First-principles data

PbGeTe2 [Pm] (temperature: 300) was studied in HSE, where its lattice thermal conductivity in its best direction at 300 K by the Boltzmann equation in HSE06 equals 1.91 W/(m K), its mean lattice thermal conductivity with one isotope of each element at 300 K by the Boltzmann equation in HSE06 equals 1.42 W/(m K), its share of the heat-carrying phonons' scattering that is by four-phonon collisions at 300 K by the Boltzmann equation in HSE06 equals 12.9 %, its free path beyond which half of the heat is carried at 300 K by the Boltzmann equation in HSE06 equals 8.9 nm, its lattice thermal conductivity along a at 300 K by the Boltzmann equation in HSE06 equals 1.25 W/(m K) and its lattice thermal conductivity along b at 300 K by the Boltzmann equation in HSE06 equals 1.91 W/(m K).
Within r²SCAN, infinite-layer NdNiO₂ is found to have a volume of 13 Å³ per atom. As measured, NdNiO2 (P4/mmm) has a volume of 12.61 Å³/atom (diffraction).
Hf3ZnO [Cmcm] was studied in Eliashberg theory (on r2SCAN's linear response, with PBEsol's spin-orbit correction), where its coherence length without defects in r2SCAN, with any correction for spin-orbit coupling equals 365 nm, its product of λ and the phonons' mean square energy in r2SCAN, with any correction for spin-orbit coupling equals 202 meV² and its logarithmic mean energy of the phonons that couple in r2SCAN, with any correction for spin-orbit coupling equals 14.3 meV.
Within r2SCAN+U, Ba₂La₄CuPtO₁₀ [Cmmm, No. 65] is found to have a lowest optical vibration at Γ of 75 cm⁻¹.